Calculated properties

| crystal | symmetry | case | theory | remark | result | measured |
|---|---|---|---|---|---|---|
| barium titanium selenide | Pm, No. 6 | on the lattice of BaTiS3 | PBE | doubtful | density of electronic states g(E) within roughly 0.2 eV on either side of the Fermi level 0.214 states/eV per atom | - |
| Ba2RuSnO6 | Fm-3m | - | r2SCAN | doubtful: it includes the strain energy of another functional's geometry | formation energy per atom -2.23 eV atom⁻¹ | - |
| InGa2Al3N6 | P3m1, No. 156 | +1.12% shear strain between [1-100] and [0001] | MACE-MPA-0 (machine-learned potential) | - | strain energy 0.335 meV atom⁻¹; σ_shear 0.811 GPa | - |
| scandium aluminate | R3c, No. 161 | - | PBE | - | cell volume per atom 10.1 Å^3/atom | ScAlO3 (Pnma): volume = 9.30 Å³/atom (283 K, diffraction) |
| MnFeCo6 | P4/mmm | - | PET-OMat-S (machine-learned potential) | - | lowest q = 0 optical phonon frequency ν_opt (minus sign if imaginary) 149.0 cm^-1 | - |
| molybdenum | - | - | PBEsol | - | density of electronic states g(E) within roughly 0.2 eV on either side of the Fermi level 0.599 states/eV per atom; Fermi velocity averaged over the Fermi surface 8.194 10⁵ m/s; G_VRH 130.2 GPa; VRH-averaged elastic modulus E 339.1 GPa; elastic stiffness coefficient c11 505.7 GPa; elastic stiffness coefficient c12 176.4 GPa | shear modulus = 125 GPa (polycrystal, 293 K), Young's modulus = 324 GPa (bcc, 298 K), C11 = 469 GPa (bcc (A2)), C12 = 163 GPa (body-centered cubic, quoted earlier experiment) |
| α-silicon nitride | - | -0.5% biaxial strain in the (0001) plane | GFN1-xTB (tight binding) | - | cell volume per atom 11.4 Å^3/atom | unstrained Si3N4 (P31c): volume = 10.49 Å³/atom (diffraction) |
| Ge4OS3 | Pm | -2.4% uniaxial strain along [010] | HSE06@PBE | - | calculated VBM–CBM gap 1.44 eV | - |
| Ag6InSn | P4/mmm | - | PBEsol | - | density of electronic states g(E) within roughly 0.2 eV on either side of the Fermi level 0.308 states/eV per atom | - |
| BaSrPd4Bi4 | C2/m, No. 12 | - | PBEsol | doubtful: it includes the strain energy of another functional's geometry | formation energy per atom -0.60 eV atom⁻¹ | - |
| Sr2TiBiO6 | P4/mmm, No. 123 | - | LAK | - | calculated VBM–CBM gap 0.00 eV | - |
| ScInN2 | R-3m, No. 166 | +1.5% uniaxial strain along [0001], other dimensions held | PBEsol0 | - | calculated minimum direct band gap 3.921 eV | - |